Simulation summary

* tetragonal C₄HfTa₃ (P4/mmm): BLYP volume 12 A^3/atom
* monoclinic tantalum diarsenide (TaAs₂) (C2/m): PBEsol (remark: without LO-TO splitting) maximum zone-center phonon frequency (no LO-TO splitting) 279 cm-1; vs lab value: highest zone-centre phonon 286.3 cm⁻¹ (monoclinic, single crystal, 10 K, polarized Raman scattering)